DFT results

crystal	space group	system	experiment	method	atomic volume [A^3/atom]
ordered In0.5Ga0.5N	P3m1	+1.5% isotropic strain within the (10-10) plane	-	PET-MAD-S 1.6 (machine-learned potential)	14
D022 MoAl3	-	+0.8% axial strain in the [110] direction	unstrained MoAl3 (Cm): volume 15.11 Å³/atom (diffraction)	SevenNet-l3i5 (machine-learned potential)	15
rhombohedral Bi2Se3	R-3m	-	volume 28.38 Å³/atom (diffraction)	PET-OMat-S+D3(BJ) (machine-learned potential)	28
rhombohedral graphite (C)	-	C2/m symmetry prior to optimization	volume 8.74 Å³/atom (diffraction)	LDA	9
GaBi	R-3m	-	-	MACE-MPA-0 (machine-learned potential)	27
chalcopyrite CuAlSe2	I-42d	-	volume 21.54 Å³/atom (diffraction)	RPBE	24
δ-TiN	-	-	volume 9.51 Å³/atom (diffraction)	PBE	10
Ga3N2P	P3m1	-	-	PBE	15
beta-GaAlO3	-	+1.5% axial strain in the [010] direction	-	MACE-MPA-0+D3(BJ) (machine-learned potential)	10
AlVO4	P-421m	at 4 GPa	-	MACE-MPA-0 (machine-learned potential)	10
cubic NbN	-	-	volume 10.50 Å³/atom (diffraction)	RPBE	11
LaNdH6	R-3m	-2% axial strain in the [11-20] direction	-	PBE	10
InGaNAs	R3m	-	-	SevenNet-0 (machine-learned potential)	20
TlGaAl2Sb4	P-4m2	-	-	PBE	32
CoNiB	Ima2	-1% biaxial strain in the (001) plane	-	MACE-MPA-0 (machine-learned potential)	9
MoReS4	P-3m1	-	-	PBE+D3(BJ)	17
HfSSe	P3m1	-0.5% isotropic strain within the (0001) plane	-	PET-OMAD-S+D3(BJ) (machine-learned potential)	21
Nd2Ni3Ge2	Pmma	-	-	PBE	18
ordered AgTa0.5Nb0.5O3	P4/m	-	-	MACE-MPA-0 (machine-learned potential)	13
In4NPAs2	R3m	-3% axial strain in the [0001] direction	-	LDA	23
TaNb2C3	R32	-1.5% axial strain in the [0001] direction	-	PBEsol	11
ScCu2InO4	C2/m	+3% biaxial strain in the (010) plane	-	PBEsol	14
Pb2SnS3	I4/mmm	pressurized to 1 GPa	-	PBEsol	25
LaMn4In8	I4/mmm	-	-	PET-OMat-S (machine-learned potential)	19